Task: estimate the r2SCAN+rVV10 result for C18H18Cl2N2O2 (space group P-1, triclinic) (biaxially strained by -3% in the (010) plane, cell otherwise fixed).
Answer: harmonic average of the effective mass of holes over crystal directions 2.542 m_e, E(ε) − E(0) 1.778 meV/atom and mean in-plane stress σ∥ (positive = tensile) -1.166 GPa

Q: What does HSE06 hybrid DFT give for Mg2La3YO8 (space group Amm2, orthorhombic)?
A: The computed minimum vertical band gap is 4.154 eV.

Q: What does mBJ give for PbGeSi4N8 (space group I-4, tetragonal)?
A: The electron effective mass m* is 0.46 m_e.

Q: What does r2SCAN-L give for ScZr2Au3Al3 (space group Amm2, orthorhombic)?
A: The density of states within about 0.2 eV of the Fermi energy is 0.417 states/eV per atom.

Q: What does GGA-PBEsol give for Hf4Fe3Rh (space group P4/mmm, tetragonal)?
A: The heat of formation is -0.47 eV atom⁻¹.

Q: What does B3LYP give for C10H10FeN4O10 (space group P-1, triclinic) (external pressure of 1.5 GPa)?
A: The magnetization M is 0.11 μ_B/atom.

Q: What does r2SCAN meta-GGA give for SrCuO6I (space group P-31c, trigonal) (biaxially strained by -3% in the (0001) plane, cell otherwise fixed)?
A: The nearest-neighbor distance averaged over all atoms is 1.940 Å, the shortest Sr–neighbor distance in the first coordination shell is 2.470 Å and the distance from Sr to its farthest first-shell neighbor is 2.470 Å.

Task: estimate the HSE06 hybrid DFT result for CuCd2GaS4 (space group Pmn21, orthorhombic).
Answer: threshold energy for strong absorption (10 per micrometer) 3.424 eV, reflectance R at λ = 589 nm 20.22 %, refractive index at 589 nm 2.634, refractive index at 193 nm 2.745 and imaginary refractive index (193 nm) 1.567

Q: What does PBEsol+D3(BJ) give for Mg4Zn4S7Se (space group P3m1)?
A: The computed E_gap is 1.90 eV.

Task: estimate the MACE-MPA-0 (machine-learned potential) result for In5AlAs3Sb3 (space group Amm2) (remark: without LO-TO splitting).
Answer: highest Γ-point phonon frequency 187 cm⁻¹

Q: What does MS2 give for SrRu2Sn2 (space group I4/mmm, tetragonal)?
A: The heat of formation is -0.24 eV atom⁻¹.

Q: What does GGA-PBEsol give for CaZr4N5 (space group I4/m, tetragonal)?
A: The lowest optical phonon frequency at Γ (imaginary shown as negative) is 170.6 cm⁻¹.

Q: What does HSE06 hybrid DFT give for N-niobia (-1% isotropic strain within the (001) plane)?
A: The computed E_gap is 3.27 eV.
In the lab, unstrained Nb2O5 (phase not stated) shows a band gap of 3.4 eV (approximate).

Task: estimate the optB88-vdW result for manganese aluminium boride MAB phase (space group Cmmm, orthorhombic) (+1.2% isotropic strain within the (100) plane).
Answer: computed E_gap 0.00 eV
Experimentally, unstrained Mn2AlB2 (Cmmm) has a band gap of 0 eV (metallic, no gap).

Q: What does GGA-PBEsol give for Gd3Te2F4 (space group I4/mmm)?
A: The elastic tensor component C13 is 49.67 GPa, the elastic tensor component C33 is 102.2 GPa, the elastic tensor component C44 is 17.95 GPa, the largest atomic spin magnetic moment is 6.740 μ_B, the Voigt-Reuss-Hill Poisson ratio ν_VRH is 0.316 and the longitudinal sound velocity vl (polycrystalline) is 3.837 km/s.

Q: What does GGA-PBEsol give for BaF2 (space group P4/nmm)?
A: The computed E_gap is 6.38 eV.
Measurements on BaF2 (cubic fluorite, Fm-3m) find a band gap of 11.0 eV.